DFT results

Formula & Space group & Case & Functional & Remark & Result & experimental value \\
\hline
TiNiYS$_5$ & Cm & - & r2SCAN+rVV10 & the magnetic order is undecided & net moment 0.1 μB per atom & - \\
Bi$_4$GaZn$_3$Y & P1 & - & r2SCAN+rVV10 & - & density 8.51 g/cm³; energy above competing phases 58 meV/atom; cohesive energy 2.74 eV/atom; states at Fermi level 0.17 per eV per atom & - \\
VCsS$_2$ & I4$_1$22 & - & r2SCAN+rVV10 & - & net moment 0.5 μB per atom & - \\
FeLuSi$_2$ & Cmcm & - & DFT (r2SCAN) & - & energy of formation -0.5 eV per atom & - \\
MoAlO$_3$ & R$\bar{3}$ & - & r2SCAN+U & - & shear modulus 111 GPa; Young's modulus 287 GPa & - \\
Na2Se2O7 & P-1 & - & hybrid DFT (HSE06) & - & energy of formation -1.1 eV per atom & Na2Se2O7 (phase not stated): formation enthalpy -1322 kJ/mol (single crystal, 298.15 K, calorimetry) \\
HgBH$_3$Te & P3$_1$ & - & r2SCAN+rVV10 & - & calculated band gap 2.5 eV & - \\
Al$_2$N$_{10}$ & R$\bar{3}$m & - & derived from G₀W₀@HSE06 & - & widening of HSE06's gap by G0W0 2.29 eV & - \\
Li2CdGe & F-43m & - & DFT (r2SCAN) & - & net moment 0.0 μB per atom & - \\
AlPt$_4$Sc & P4/mmm & - & DFT (r2SCAN) & - & net moment 0.0 μB per atom & - \\
Ta$_2$CrO$_7$ & I$\bar{4}$m2 & (112) surface & DFT (r2SCAN) & - & surface energy 1.2 J/m² & - \\
CoTcNb & Imma & - & DFT (r2SCAN) & - & largest atomic moment 1.62 μB; magnetisation 0.00 T; size of the spin polarisation at Fermi level 0.00 %; lead of parallel spins over the best other order -76 meV per magnetic atom & - \\
Ba5Mn3Os2O15 & R-3m & - & r2SCAN+U & - & energy of formation -2.4 eV per atom & - \\
Be$_2$PCl & I$\bar{4}$2d & - & DFT (r2SCAN) & - & net moment 0.0 μB per atom & - \\
PdCoSr$_2$O$_4$ & I4/mmm & - & hybrid DFT (HSE06) & - & calculated least direct gap 2.67 eV; density 6.13 g/cm³ & - \\
BaSnGe & P-3m1 & - & DFT (r2SCAN) & - & volume 32 Å³ per atom & - \\
Bi$_4$Al$_3$Ta$_3$ & C2/m & - & r2SCAN+rVV10 & - & energy of formation -0.1 eV per atom & - \\
Al2RuO6 & P321 & - & DFT (r2SCAN) & - & net moment 0.2 μB per atom & - \\
Ca4Lu2Mn3Al9 & C2 & - & DFT (r2SCAN) & - & largest atomic moment 3.95 μB; magnetisation 0.00 T; size of the spin polarisation at Fermi level 0.00 %; lead of parallel spins over the best other order -143 meV per magnetic atom & - \\
ferroelectric Sn$_2$P$_2$S$_6$ & - & - & DFT (r2SCAN) & - & energy of formation -0.4 eV per atom & - \\
MnScN2 & P4/nmm & - & DFT (r2SCAN) & - & net moment 0.0 μB per atom & - \\
ScF3 & P-3m1 & - & DFT (r2SCAN) & - & calculated band gap 6.3 eV & - \\
Fe$_2$BaO$_4$ & P6$_3$22 & - & hybrid DFT (HSE06) & - & largest atomic moment 3.67 μB; magnetisation 0.00 T; lead of parallel spins over the best other order -344 meV per magnetic atom & Fe2BaO4 (gamma, stuffed tridymite, orthorhombic Cmc2_1, Cmc21): ordered moment 3.74 μB (for Fe, 300 K, neutron powder diffraction) \\
IrYB & P2$_1$2$_1$2$_1$ & - & DFT (r2SCAN) & - & energy of formation -0.8 eV per atom & - \\